First-principles data

Calculations on A15 Ta3Sn with PBEsol yield a volume per atom of 18.2 Å^3/atom. In the lab, Ta3Sn (Pm-3n) shows a volume of 18.36 Å³/atom (diffraction).
With PET-MAD-S 1.6 (machine-learned potential), we obtain for cubic Sr2Si [Fm-3m, No. 225] a volume per atom of 36.6 Å^3/atom. When Sr2Si (Pnma) is measured, the volume is 33.35 Å³/atom (diffraction).
With PET-OMAD-S (machine-learned potential), we obtain for fluorite-type PtAl2 a volume per atom of 17.1 Å^3/atom. In the lab, it shows a volume of 17.20 Å³/atom (diffraction).
With PET-MAD-S 1.6 (machine-learned potential), we obtain for CsNaS [P4/nmm] (at 1 GPa) a volume per atom of 28.7 Å^3/atom. Measurements on CsNaS (P4/nmm) at ambient pressure find a volume of 30.43 Å³/atom (diffraction).
With PBEsol, we obtain for TiNb2Al [P4/mmm] a volume per atom of 16.6 Å^3/atom.
Calculations on zinc-blende GaSb (under uniaxial strain of +2.25% in the [111] direction) with PBEsol yield a volume per atom of 28.9 Å^3/atom.
With SevenNet-0 (machine-learned potential), we obtain for fcc Li a volume per atom of 20.2 Å^3/atom. In the lab, it shows a volume of 21.35 Å³/atom (diffraction).
Calculations on rutile GeO2 with PBE yield a volume per atom of 9.8 Å^3/atom. When it is measured, the volume is 9.23 Å³/atom (diffraction).
Calculations on perovskite-type Sc3InB with LDA yield a volume per atom of 19.2 Å^3/atom. When Sc3InB (Pm-3m) is measured, the volume is 18.96 Å³/atom (diffraction).
Calculations on ordered Ge0.75Si0.25 [P3m1, No. 156] with rSCAN yield a volume per atom of 22.1 Å^3/atom.
Calculations on SrMg2N2 [P-3m1] (-0.8% biaxial strain in the (0001) plane) with PBE (remark: doubtful: the cell isn't fully relaxed) yield a volume per atom of 14.9 Å^3/atom.
Calculations on Al2PSb [P-4m2] (at 1 GPa) with PBE yield a volume per atom of 24.8 Å^3/atom.
With LDA, we obtain for VAs [P6_3/mmc, No. 194] a volume per atom of 14.3 Å^3/atom.
With PBEsol, we obtain for hcp Zn [P6_3/mmc, No. 194] (+1.5% (11-20) biaxial strain) a volume per atom of 14.6 Å^3/atom. When unstrained Zn (P63/mmc) is measured, the volume is 15.21 Å³/atom (diffraction).
Calculations on AlBNAs [R3m, No. 160] (under uniaxial strain of -3% in the [0001] direction) with PBEsol yield a volume per atom of 12.1 Å^3/atom.
Calculations on fluorite-type SrCl2 [Fm-3m] (at 1 GPa) with optB88-vdW yield a volume per atom of 27.9 Å^3/atom. In the lab, SrCl2 (Fm-3m) at ambient pressure shows a volume of 28.30 Å³/atom (diffraction).
With r2SCAN, we obtain for Mo3Al5 [P4/mmm, No. 123] a volume per atom of 15.1 Å^3/atom.
With PBE, we obtain for wurtzite InN [P6_3mc, No. 186] (+3% (0001) biaxial strain) a volume per atom of 16.9 Å^3/atom. In experiments on unstrained InN (P63mc), the volume is 15.39 Å³/atom (diffraction).
Calculations on ordered Ga0.25Al0.75As [P-4m2, No. 115] with PBEsol yield a volume per atom of 22.9 Å^3/atom.
Calculations on B2 TiRu [Pm-3m] with PBE yield a volume per atom of 14.7 Å^3/atom. Measurements on it find a volume of 14.47 Å³/atom (diffraction).
Calculations on zinc-blende SiC with r2SCAN yield a volume per atom of 10.3 Å^3/atom. When it is measured, the volume is 10.35 Å³/atom (diffraction).
Calculations on rock-salt TaC [Fm-3m] with LDA yield a volume per atom of 10.7 Å^3/atom. In the lab, it shows a volume of 11.04 Å³/atom (diffraction).
With PET-OMAD-S (machine-learned potential), we obtain for CsCl-type LaTl [Pm-3m, No. 221] a volume per atom of 29.8 Å^3/atom. As measured, it has a volume of 30.49 Å³/atom (diffraction).
With SevenNet-0 (machine-learned potential), we obtain for In2Cu [P-3m1] (remark: doubtful: it relaxed to a cell whose proportions differ from the given one's by over 8%) a volume per atom of 21.4 Å^3/atom.
With optB86b-vdW, we obtain for hcp Hf [P6_3/mmc, No. 194] a volume per atom of 21.9 Å^3/atom. Experiment gives Hf (P63/mmc) a volume of 22.38 Å³/atom (diffraction).
With PET-OMAD-S (machine-learned potential), we obtain for Y4P3S [Pm-3m, No. 221] a volume per atom of 21.6 Å^3/atom.
Calculations on NiAs-type IrSn (-0.8% (0001) biaxial strain) with PBEsol yield a volume per atom of 19.0 Å^3/atom. Experiment gives unstrained IrSn (P63/mmc) a volume of 19.05 Å³/atom (diffraction).
With r2SCAN, we obtain for AlB2-type MgB2 [P6/mmm] a volume per atom of 9.5 Å^3/atom. Measurements on it find a volume of 9.68 Å³/atom (diffraction).
Calculations on Ag [Fm-3m, No. 225] (-1% (001) biaxial strain) with SCC-DFTB (tight binding) yield a volume per atom of 19.3 Å^3/atom. Measurements on unstrained Ag (Fm-3m) find a volume of 17.05 Å³/atom (293 K, diffraction).
With PBE+D3(BJ), we obtain for BaAlGeH [P3m1] a volume per atom of 20.9 Å^3/atom. In the lab, it shows a volume of 21.32 Å³/atom (300 K, diffraction).
With GFN1-xTB (tight binding), we obtain for cubic InP [F-43m, No. 216] a volume per atom of 26.7 Å^3/atom. Experiment gives it a volume of 25.41 Å³/atom (diffraction).
With SCC-DFTB (tight binding), we obtain for lonsdaleite Si (pressure: 4 GPa) a volume per atom of 19.6 Å^3/atom. In experiments on Si (Fd-3m) at ambient pressure, the volume is 20.02 Å³/atom (298 K, diffraction).